{"formula": "strontium hexafluorogermanate (SrGeF6)", "sg": "Fm-3m, #225", "case": "(110) face, slab thickness = 14.9 Å", "xc": "r2SCAN-L", "ionization potential (IP) [eV]": 7.81}
{"formula": "CuNi4Pt5", "sg": "P4/mmm, #123", "xc": "PBEsol+DMFT", "largest long-lived d-shell local moment in the paramagnetic state [Bohr magnetons]": 0.336, "largest equal-time local magnetic moment of any d shell [Bohr magnetons]": 1.064}
{"formula": "BeAs2", "sg": "P21/c", "case": "neutral As interstitial, 48-atom cell", "xc": "LDA", "total spin moment per cell [Bohr magnetons]": 1, "maximum local spin moment [Bohr magnetons]": 0.254}
{"formula": "Nb2WSiGe5", "sg": "C2", "xc": "PBEsol", "V/N [Å3/atom]": 15.3}
{"formula": "CBiO3", "sg": "R-3m, #166", "case": "2D form, 2L", "xc": "r2SCAN+D3(BJ)", "electron affinity χ [eV]": 2.96}
{"formula": "Sr4CaZn", "sg": "P4/mmm", "xc": "r2SCAN", "elastic stiffness constant C33 [GPa]": 27.13, "elastic stiffness constant C44 [GPa]": 9.66, "Poisson's ratio (Voigt–Reuss–Hill average)": 0.248, "polycrystalline P-wave velocity [km s⁻¹]": 3.199, "transverse sound velocity vt of the polycrystalline aggregate [km s⁻¹]": 1.852, "θD^el [K]": 172.7}
{"formula": "Mo3S2SeTe3", "sg": "Cm, #8", "case": "Fe(Mo) defect (next to 1 S, 2 Se and 3 Te), on 1 of 15 sublattice sites", "xc": "LDA", "total spin moment per cell [Bohr magnetons]": 0.000, "maximum local spin moment [Bohr magnetons]": 0.000}
{"formula": "Ta2VO6", "sg": "P42/mnm", "case": "P substituting for O (site 2 of 2), 1 in 24", "xc": "PBEsol", "remark": "not the ground state", "theoretical ε(lowest unoccupied) − ε(highest occupied) [eV]": 0.000}
{"formula": "Ca2Zn4Ga3Si", "sg": "P-4m2", "case": "Al substituting for Zn (site 3 of 3), 1 in 12", "xc": "HISS", "mean density of states in a window of roughly ±0.4 eV centred on EF [states/eV per atom]": 0.243}
{"formula": "1T-HfS2", "sg": "P-3m1", "case": "sheet, 3 layers", "xc": "LDA", "ionization potential (IP) [eV]": 6.51}
{"formula": "Ga2PdPtCa", "sg": "I-4m2, #119", "case": "Al(Ga) defect, on 1 of 10 sublattice sites", "xc": "r2SCAN", "mean density of states in a window of roughly ±0.4 eV centred on EF [states/eV per atom]": 0.470}
{"formula": "AgPt3O6", "sg": "Cmmm, #65", "xc": "r2SCAN", "lattice parameter a [Å]": 7.254, "unit-cell parameter b [Å]": 10.35, "cell length c [Å]": 3.134, "density [g/cm³]": 11.13, "average distance from each atom to its closest neighbor [Å]": 2.036, "average distance from Pt to its 4 nearest neighbors [Å]": 2.015}
{"formula": "Ge2N2O", "sg": "Cm, #8", "case": "Cd(Ge) defect, on 1 of 12 sublattice sites", "xc": "HSE06", "substitutional energy [eV]": 5.94}
{"formula": "(0001)-oriented Pt3Ca4 surface", "sg": "R-3m, #166", "case": "slab thickness = 7.9 Å", "xc": "WC", "E_vac − EF [eV]": 2.46}
{"formula": "Cd5S2SeTe2", "sg": "Cm, #8", "xc": "Stillinger-Weber (force field)", "V/N [Å3/atom]": 28.8}
{"formula": "Ge2ZrF8", "sg": "C2/m, #12", "case": "2D form, 2L", "xc": "rVV10", "electron affinity χ [eV]": 2.74}
{"formula": "Zn4CdMgS6", "sg": "R3, #146", "case": "Hg(Cd) defect, on 1 of 4 sublattice sites", "xc": "HSE06", "theoretical widest gap in the density of states around EF [eV]": 3.118, "theoretical ε(lowest unoccupied) − ε(highest occupied) [eV]": 3.118}
{"formula": "Al2Hf5N3", "sg": "R-3m, #166", "xc": "r2SCAN", "lattice parameter a [Å]": 3.174, "cell length c [Å]": 50.88}
{"formula": "InMn2CuSe4", "sg": "I-42m, #121", "case": "neutral Cu(Se) defect, 32-atom supercell", "xc": "optPBE-vdW", "remark": "doubtful", "total spin moment per cell [Bohr magnetons]": 0.334, "maximum local spin moment [Bohr magnetons]": 4.048}
{"formula": "(100)-oriented Bi2Ca3NaH surface", "sg": "Immm, #71", "case": "slab thickness = 4.6 Å", "xc": "r2SCAN", "theoretical minimum direct band gap [eV]": 1.204}
{"formula": "Y2Sc3In3N8", "sg": "Cmm2", "case": "P substituting for N (next to 1 In, 3 Sc and 2 Y), 1 in 16", "xc": "r2SCAN", "theoretical widest gap in the density of states around EF [eV]": 1.391, "theoretical ε(lowest unoccupied) − ε(highest occupied) [eV]": 1.391}
{"formula": "SnTaTi2", "sg": "P4_2/mmc, #131", "case": "neutral Ti(Ta) defect, 32-atom supercell, referenced to the pure elements", "xc": "r2SCAN", "formation energy [eV]": -0.50}
{"formula": "calcium zinc oxysulfide (CaZnOS)", "sg": "P6_3mc, #186", "case": "(11-20) face, slab thickness = 9.3 Å", "xc": "LDA", "theoretical bandgap [eV]": 2.62, "measured": "CaZnOS (P63mc): optical gap = 4.5 eV (the peak of the host exciton's band, not its onset, at 10 K, by luminescence excitation spectroscopy, on a powder)"}
{"formula": "(100)-oriented CuAg3 surface", "sg": "P4/nmm, #129", "case": "slab thickness = 8.5 Å", "xc": "PBEsol", "surface energy σ [J m-2]": 1.31}
{"formula": "W2MoS4Se2", "sg": "P-6m2", "case": "V substituting for Mo, 1 in 4", "xc": "GFN1-xTB (tight binding)", "remark": "doubtful: it relaxed to a cell whose proportions differ from the given one's by over 8%", "theoretical widest gap in the density of states around EF [eV]": 0.730, "theoretical ε(lowest unoccupied) − ε(highest occupied) [eV]": 0.000}
{"formula": "WRh3", "sg": "P63/mmc", "case": "Fe substituting for Rh, 1 in 18", "xc": "PET-OMat-S (machine-learned potential)", "substitutional energy [eV]": 0.44}
{"formula": "plutonium(III) bromide (PuBr3)", "sg": "Cmcm, #63", "xc": "rVV10+SOC", "remark": "doubtful", "mean density of states in a window of roughly ±0.4 eV centred on EF [states/eV per atom]": 1.292}
{"formula": "TaMoSi2C4", "sg": "P3m1", "case": "(11-20) surface, 6.3 Å film", "xc": "r2SCAN", "average distance from each atom to its closest neighbor [Å]": 1.881, "distance between the top and bottom atomic planes of the slab [Å]": 4.945, "smallest interatomic separation [Å]": 1.763}
{"formula": "In2Y6CO", "sg": "Fm-3m, #225", "case": "neutral O(i) defect, 30-atom supercell, referenced to the pure elements", "xc": "LDA", "remark": "doubtful: it includes the strain energy of another functional's geometry", "formation energy [eV]": -4.51}
{"formula": "(100)-oriented FeCuSb surface", "sg": "P4/nmm, #129", "case": "slab thickness = 3.8 Å", "xc": "HSE06", "theoretical bandgap [eV]": 0.00}
{"formula": "La6Ir2CoAu", "sg": "R3", "case": "Pt substituting for Ir (next to 1 Co and 6 La), 1 in 6", "xc": "r2SCAN+rVV10", "substitutional energy [eV]": -0.70}
{"formula": "RhIr9Nb2", "sg": "P4/mmm, #123", "xc": "PBEsol", "elastic stiffness constant C33 [GPa]": 573.5, "elastic stiffness constant C44 [GPa]": 254.3, "Poisson's ratio (Voigt–Reuss–Hill average)": 0.244}